r2SCAN run on cubic CuGaSc2 in Fm-3m finished: theoretical band gap = 0.00 eV
HSE06 run on Na2Ba4O4(O2) in R3m finished: theoretical band gap = 3.67 eV
HSE06 run on LaSe2 in P21/c finished: theoretical band gap = 0.67 eV [observed: LaSe2 (P21/c): band gap = 1.06 eV (film, optical transmission)]
r2SCAN+rVV10 run on Na4CuAuSb2 in C2/m finished: theoretical band gap = 0.61 eV